First-principles data

Q: What does DFT-LDA give for rhombohedral yttrium scandium gallium nitride (Y$_2$ScGaN$_4$) (space group R3m)?
A: The calculated largest eigenvalue gap in the neighborhood of the Fermi level is 0.471 eV and the calculated electronic gap between occupied and empty levels is 0.471 eV.

Q: What does HSEsol give for Ti on the Hf site in ferroelectric orthorhombic HfO$_2$ (1 in 8)?
A: The calculated largest eigenvalue gap in the neighborhood of the Fermi level is 4.703 eV and the calculated electronic gap between occupied and empty levels is 4.703 eV.
Experiment gives undoped HfO2 (phase not stated) a band gap of 6.0 eV.

Task: estimate the PBE0@PBE result for beta-Si3N4 (space group P63/m).
Answer: calculated largest eigenvalue gap in the neighborhood of the Fermi level 6.433 eV and calculated electronic gap between occupied and empty levels 6.433 eV
In experiments on Si3N4 (amorphous), the band gap is 5.0 eV (approximate value).

Task: estimate the HSE06 hybrid DFT result for a neutral N vacancy (site 1 of 4) in MgZnSi2N4 (space group P21) (32-atom cell).
Answer: calculated largest eigenvalue gap in the neighborhood of the Fermi level 1.774 eV, calculated electronic gap between occupied and empty levels 1.327 eV, total spin magnetic moment of the cell 1 μ_B and max. atomic spin moment m$_s$ 0.069 μ_B

Task: estimate the r2SCAN meta-GGA result for Ge substituting for Sb in AgSbO3 (space group Fd-3m) (1 in 8).
Answer: calculated largest eigenvalue gap in the neighborhood of the Fermi level 0.935 eV and calculated electronic gap between occupied and empty levels 0.000 eV
Experimentally, undoped AgSbO3 (Fd-3m) has a band gap of 2.3 eV (powder, spectroscopic ellipsometry).

Q: What does HSE06@PBE give for orthorhombic ordered Ge$_{0.5}$Si$_{0.5}$O$_2$ (space group C222$_1$)?
A: The calculated largest eigenvalue gap in the neighborhood of the Fermi level is 6.398 eV and the calculated electronic gap between occupied and empty levels is 6.398 eV.

Q: What does HSE06 hybrid DFT give for a neutral Sb-site vacancy (site 2 of 2) in rhombohedral SbNiO$_3$ (space group R3) (40-atom cell)?
A: The calculated largest eigenvalue gap in the neighborhood of the Fermi level is 1.964 eV and the calculated electronic gap between occupied and empty levels is 0.000 eV.

Task: estimate the HSE06 hybrid DFT result for a neutral Se-on-S antisite (site 1 of 2) in rhombohedral ordered PbS$_{0.75}$Se$_{0.25}$ (space group R$\bar{3}$m) (32-atom cell).
Answer: calculated largest eigenvalue gap in the neighborhood of the Fermi level 0.705 eV and calculated electronic gap between occupied and empty levels 0.705 eV

Task: estimate the r2SCAN0 result for trigonal lithium aluminum sulfide (LiAlS$_2$) (space group P3m1).
Answer: calculated largest eigenvalue gap in the neighborhood of the Fermi level 3.776 eV and calculated electronic gap between occupied and empty levels 3.776 eV

Q: What does DFT (PBEsol) give for P on the Se site in tetragonal tin selenide (SnSe$_2$) (space group I$\bar{4}$2d) (1 in 20)?
A: The calculated largest eigenvalue gap in the neighborhood of the Fermi level is 0.697 eV and the calculated electronic gap between occupied and empty levels is 0.409 eV.
Experiment gives SnSe2 (P-3m1) a band gap of 1.0 eV (n-type).

Task: estimate the HSE06@PBE result for triclinic ordered SnS$_{0.5}$Se$_{1.5}$ (space group P$\bar{1}$).
Answer: calculated largest eigenvalue gap in the neighborhood of the Fermi level 1.142 eV and calculated electronic gap between occupied and empty levels 1.142 eV

Q: What does HSE06 hybrid DFT give for MgCo2S4 (space group Fd-3m)?
A: The calculated largest eigenvalue gap in the neighborhood of the Fermi level is 1.896 eV and the calculated electronic gap between occupied and empty levels is 1.896 eV.

Task: estimate the HSE06@PBE result for As substituting for P (site 4 of 6) in GaAl7P8 (space group Pm) (1 in 16).
Answer: calculated largest eigenvalue gap in the neighborhood of the Fermi level 2.467 eV and calculated electronic gap between occupied and empty levels 2.467 eV

Q: What does DFT (PBEsol) give for neutral Li at an interstitial site in cubic ordered Al$_{0.75}$In$_{0.25}$P (space group P$\bar{4}$3m) (32-atom cell)?
A: The calculated largest eigenvalue gap in the neighborhood of the Fermi level is 1.580 eV and the calculated electronic gap between occupied and empty levels is 0.000 eV.

Task: estimate the WC result for trigonal scandium indium aluminum arsenide (ScInAl$_2$As$_4$) (space group P3m1).
Answer: calculated largest eigenvalue gap in the neighborhood of the Fermi level 0.539 eV and calculated electronic gap between occupied and empty levels 0.539 eV

Q: What does PBE0@PBE give for tetragonal Li$_4$NF (space group I4$_1$/a)?
A: The calculated largest eigenvalue gap in the neighborhood of the Fermi level is 4.101 eV and the calculated electronic gap between occupied and empty levels is 4.101 eV.

Task: estimate the HSE06 hybrid DFT result for monoclinic BiSbTe$_3$ (space group C2/m).
Answer: calculated largest eigenvalue gap in the neighborhood of the Fermi level 0.328 eV and calculated electronic gap between occupied and empty levels 0.328 eV

Q: What does r2SCAN meta-GGA give for a neutral Si-site vacancy (site 5 of 7) in monoclinic ordered Sn$_{0.125}$Si$_{0.875}$C (space group Pm) (32-atom cell)?
A: The calculated largest eigenvalue gap in the neighborhood of the Fermi level is 1.232 eV and the calculated electronic gap between occupied and empty levels is 0.512 eV.

Task: estimate the HSE06 hybrid DFT result for cubic sodium zinc telluride (Na$_2$Zn$_3$Te$_4$) (space group P$\bar{4}$3m).
Answer: calculated largest eigenvalue gap in the neighborhood of the Fermi level 2.089 eV and calculated electronic gap between occupied and empty levels 2.089 eV

Q: What does LDA+U give for orthorhombic barium titanium oxide (BaTiO$_3$) (space group C222$_1$)?
A: The calculated largest eigenvalue gap in the neighborhood of the Fermi level is 2.347 eV and the calculated electronic gap between occupied and empty levels is 2.347 eV.
When BaTiO3 (tetragonal, P4mm) is measured, the band gap is 3.2 eV.

Task: estimate the DFT (PBE) result for Sb on the Si site in hexagonal Ti$_3$Si$_3$N$_8$ (space group P$\bar{6}$) (1 in 9).
Answer: calculated largest eigenvalue gap in the neighborhood of the Fermi level 1.488 eV and calculated electronic gap between occupied and empty levels 0.000 eV

Task: estimate the HSE06@PBE result for I on the Br site in orthorhombic CaBr$_2$ (1 in 16).
Answer: calculated largest eigenvalue gap in the neighborhood of the Fermi level 5.475 eV and calculated electronic gap between occupied and empty levels 5.475 eV

Task: estimate the PBE0@PBE result for In on the Pb site in matlockite PbFCl (under -1.5% of biaxial strain in the (001) plane, 12.5% In) (remark: doubtful).
Answer: calculated largest eigenvalue gap in the neighborhood of the Fermi level 1.974 eV
When undoped PbFCl (P4/nmm) is measured, the band gap is 5.2 eV (single crystal, reflection spectroscopy).

Task: estimate the DFT-LDA result for a neutral O vacancy in HfSiO4 (space group I41/amd) (36-atom cell).
Answer: calculated largest eigenvalue gap in the neighborhood of the Fermi level 2.887 eV and calculated electronic gap between occupied and empty levels 2.887 eV
Experiment gives undoped HfSiO4 (amorphous) a band gap of 6.0 eV.